Simulation summary

Compound; Symmetry; Theory; Result; measured
orthorhombic MnLiO2; -; r2SCANh; "calculated direct band gap 2.86 eV; ρ_calc 4.29 g/cc"; density = 4.2 g/cm³ (orthorhombic)
X2-Lu2SiO5; -; r2SCAN meta-GGA; calculated direct band gap 5.03 eV; optical gap = 6.6 eV (8 K)
La2GeI2; P-3m1; HSE06 hybrid DFT; "calculated direct band gap 0.74 eV; calculated E_gap with SO coupling 0.55 eV"; -
CsMgF3; R-3m; HSE06 hybrid DFT; calculated direct band gap 9.14 eV; -
orthorhombic NaBF4; P212121; r2SCAN meta-GGA; calculated direct band gap 9.06 eV; -
trigonal potassium platinum carbide (K2PtC2); P-3m1; r2SCAN+rVV10; calculated direct band gap 1.09 eV; -
PbFCl-type EuIF; -; r2SCAN+rVV10; calculated direct band gap 1.36 eV; -
hexagonal rubidium nickel sulfide (Rb2Ni3S4); P63/mmc; DFT (PBE); calculated direct band gap 0.89 eV; -
trigonal AlAsO3; P-31m; HSE06 hybrid DFT; calculated direct band gap 5.94 eV; -
WO2(TeO3); P-1; HSE06 hybrid DFT; calculated direct band gap 4.31 eV; -
monoclinic BaGe2S5; Cm; HSE06 hybrid DFT; calculated direct band gap 2.71 eV; -
Rb2NaAs7; R3; HSEsol; "calculated direct band gap 2.24 eV; ρ_calc 3.56 g/cc; energy above the convex hull of competing phases 21 meV/atom"; -
Pa2O4S; Cmmm; HSE06 hybrid DFT; calculated direct band gap 2.95 eV; -
orthorhombic silver sulfide (Ag2S); Cmcm; HSEsol; "calculated direct band gap 1.59 eV; ρ_calc 5.94 g/cc; energy above the convex hull of competing phases 53 meV/atom"; "Ag2S (P21/c): band gap = 0.9 eV (300 K); Ag2S (acanthite, P21/c): density = 7.2 g/cm³"
LiBiTe2; P63mc; r2SCAN+rVV10; calculated direct band gap 1.44 eV; -
rhombohedral PSI3; R3m; HSE06 hybrid DFT; calculated direct band gap 2.26 eV; -
orthorhombic intermetallic KLi2Bi; Pmmn; DFT (PBE); calculated direct band gap 0.25 eV; -
hexagonal Mg3BN3; P63/m; HSE06 hybrid DFT; calculated direct band gap 3.77 eV; -
Na2Hg2O2ICl; Pmma; DFT (PBE); calculated direct band gap 1.65 eV; -
Cs3Ag3P2; Cmcm; HSE06 hybrid DFT; calculated direct band gap 1.73 eV; -
vacancy-ordered double perovskite PtCs2I6; -; DFT (PBE); calculated direct band gap 0.67 eV; optical gap = 1.3 eV (powder, UV-vis-NIR with integrating sphere)
hexagonal Pb3IF5; P-6m2; DFT (PBE); calculated direct band gap 3.13 eV; -
Rb2HgF4; R3m; HSE06 hybrid DFT; "calculated direct band gap 5.05 eV; energy above the convex hull of competing phases 31 meV/atom"; -
orthorhombic strontium calcium rhodium hydride (SrCaRhH5); Imm2; HSE06 hybrid DFT; calculated direct band gap 1.38 eV; -
orthorhombic PN2H; P212121; HSE06 hybrid DFT; calculated direct band gap 6.28 eV; -
K2P4S11; P1; HSE06 hybrid DFT; calculated direct band gap 2.74 eV; -
monoclinic Bi2Ge5S8; Cm; HSE06 hybrid DFT; calculated direct band gap 1.63 eV; -
orthorhombic IrO2H; Pmn21; r2SCAN+D4; calculated direct band gap 2.09 eV; -
tetragonal rubidium silver gallium bromide (Rb2AgGaBr6); I4/m; HSE06 hybrid DFT; calculated direct band gap 1.47 eV; -
tetragonal LiBO2; -; HSE06 hybrid DFT; "calculated direct band gap 9.30 eV; ρ_calc 2.91 g/cc; energy above the convex hull of competing phases -19 meV/atom"; LiBO2 (P21/c): optical gap = 7.56 eV (vacuum-UV transmission cutoff), density = 2.18 g/cm³
orthorhombic GdTe2O5Cl; Pmma; r2SCAN+rVV10; calculated direct band gap 2.80 eV; -
half-Heusler NiScSb; -; r2SCAN meta-GGA; calculated direct band gap 1.33 eV; -